With HSE06, we obtain for an iron dopant on an aluminum site (FeAl) in chalcopyrite AgAlS₂ (25% Fe) a lattice constant a of 5.733 Å, a length of lattice vector c of 10.46 Å, a mean dopant–neighbour distance over the 4 closest atoms of 2.286 Å and a volume change per atom of 0.391 %.

With r2SCAN, we obtain for monoclinic BaTiO₃ [C2/m] a lattice constant a of 14.24 Å, a b-axis lattice constant of 3.836 Å and a length of lattice vector c of 6.576 Å.

Calculations on tetragonal TaCu₂Al [P4mm] with r2SCAN yield a lattice constant a of 2.832 Å and a length of lattice vector c of 6.905 Å.

Calculations on a tin dopant on a germanium site (SnGe) in orthorhombic BaAu₂GeTe₄ [I222] (1 in 4) with r2SCAN yield a lattice constant a of 7.279 Å, a b-axis lattice constant of 8.537 Å, a length of lattice vector c of 8.898 Å, a mean dopant–neighbour distance over the 4 closest atoms of 2.778 Å and a volume change per atom of 1.128 %.

When LiIrF6 (R-3) is measured, a = 5.061, c = 13.626 Å (diffraction). Calculations on rhombohedral LiIrF₆ [R3̄] with r2SCAN (remark: doubtful) yield a lattice constant a of 4.985 Å.

Calculations on monoclinic ordered InP₀.₅As₀.₃₇₅Sb₀.₁₂₅ [Cm] with r2SCAN yield a lattice constant a of 28.12 Å, a b-axis lattice constant of 4.286 Å and a length of lattice vector c of 7.427 Å.

Calculations on a germanium dopant on an arsenic site (GeAs) (site 3 of 3) in tetragonal La₂Rh₃NiAs₄ [P4̄m2] (25% Ge) with r2SCAN yield a lattice constant a of 4.365 Å, a length of lattice vector c of 9.685 Å, a mean dopant–neighbour distance over the 5 closest atoms of 2.500 Å and a volume change per atom of 0.372 %.

Calculations on ScTi2N2 [Immm] with r2SCAN yield a lattice constant a of 3.119 Å, a b-axis lattice constant of 4.130 Å, a length of lattice vector c of 9.625 Å, a ρ of 4.519 g cm⁻³, a ⟨dNN⟩ of 2.109 Å and a minimum atomic pair distance r_min of 2.075 Å.